When cubic HgNi in Pm-3m, #221 is calculated with GGA-PBEsol, the volume is 14.7 Å³ per atom. As measured, HgNi (P4/mmm) has a volume of 13.99 Å³/atom (diffraction).